Simulation summary

PET-MAD-S 1.6 (machine-learned potential) run on MgSiPAs (R3m) finished: volume per atom = 23 A^3/atom
PBE run on wurtzite HgSe (P6_3mc) finished: volume per atom = 31 A^3/atom [measured: HgSe (F-43m): volume 27.98 Å³/atom (diffraction)]
r2SCAN+rVV10 run on Ge3Si11 (Imm2), at 6 GPa finished: volume per atom = 19 A^3/atom
AM05 run on rhombohedral BaTiO3 (R3m) finished: volume per atom = 13 A^3/atom [measured: volume 12.84 Å³/atom (diffraction)]
LDA run on Mn4Ni3Pd (Im-3m) finished: volume per atom = 12 A^3/atom
PBEsol run on AgAu2Pt (F-43m) finished: volume per atom = 16 A^3/atom
PBEsol run on CuZn3Sn2 (Pmm2) finished: volume per atom = 19 A^3/atom
vdW-DF run on Hg2SSe (P3m1) finished: volume per atom = 31 A^3/atom
optB88-vdW run on PbSnSSe (R3m), (0001) biaxial strain, ε = +1% finished: volume per atom = 29 A^3/atom
PBE+D3 run on berlinite-type GaPO4 finished: volume per atom = 13 A^3/atom [measured: volume 12.74 Å³/atom (293 K, diffraction)]
PBE+U run on RbZnCoF6 (Imma) finished: volume per atom = 16 A^3/atom
GFN1-xTB (tight binding) run on Al4Ga4P5As3 (Cm) finished: volume per atom = 22 A^3/atom